Q: What does HSE06+D3(BJ) give for Zr$_3$S$_3$Se$_2$Te [Cm] (+1.5% biaxial strain in the (001) plane, other dimensions held)?
A: The theoretical bandgap is 0.73 eV.

Q: What does PBEsol0 give for magnesium mercury sulfide (MgHgS$_2$) [R3m]?
A: The theoretical bandgap is 2.27 eV.

Task: estimate the PBEsol0 result for zirconium titanium sulfide (ZrTiS$_4$) [P$\bar{3}$m1] (-1.5% biaxial strain in the (0001) plane).
Answer: theoretical bandgap 1.59 eV

Q: What does HSE06 give for titanium chromium nitride (Ti$_3$CrN$_4$) [Pm$\bar{3}$m]?
A: The theoretical bandgap is 0.00 eV.

In experiments on ZrW2O8 (P213), the band gap is 4.0 eV (powder).
Q: What does HSE06+D3 give for zirconium tungsten oxide (ZrW$_2$O$_8$) [P$\bar{3}$m1]?
A: The theoretical bandgap is 5.04 eV.

Experimentally, CdZn3Se4 (alloy, F-43m) has a band gap of 2.46 eV (film, 15 K, photoluminescence).
Task: estimate the WC result for cadmium zinc selenide (CdZn$_3$Se$_4$) [Amm2].
Answer: theoretical bandgap 0.92 eV

Q: What does rVV10 give for SrMgIrGa [R3m]?
A: The theoretical bandgap is 0.00 eV.

Q: What does vdW-DF-cx give for the Ti-Ag-Al compound TiAgAl [Immm]?
A: The theoretical bandgap is 0.00 eV.

Q: What does r²SCAN0 give for gallium aluminum antimonide (Ga$_3$AlSb$_4$) [P3m1]?
A: The theoretical bandgap is 1.60 eV.

Experiment gives unstrained CrB (orthorhombic, Bf type, Cmcm) a band gap of 0 eV (metallic, no gap).
Q: What does r²SCAN-L give for orthorhombic CrB (+0.75% shear strain between [001] and [010])?
A: The theoretical bandgap is 0.00 eV.

Q: What does HSE06 give for InBi2O4Br [P4/mmm]?
A: The theoretical bandgap is 2.52 eV.

Experimentally, PtO2 (P-3m1) has a band gap of 1.3 eV (film, optical).
Q: What does HSE06 give for CaCl2-type PtO$_2$ (-3% uniaxial strain along [001])?
A: The theoretical bandgap is 1.95 eV.

Q: What does PBEsol give for silver aluminum gallium sulfide (Ag$_3$AlGa$_2$S$_6$) [P31m]?
A: The theoretical bandgap is 0.95 eV.

Task: estimate the HSE06 result for ordered HgIn0.5Al0.5Br2 [Cm, no. 8].
Answer: theoretical bandgap 1.45 eV

Q: What does CAM-B3LYP give for K$_2$TeCl$_4$I$_2$ [I4/mmm] (at 4.5 GPa)?
A: The theoretical bandgap is 4.19 eV.

Q: What does HSE06 give for Y6Si3TeS2 [C2/m]?
A: The theoretical bandgap is 0.00 eV.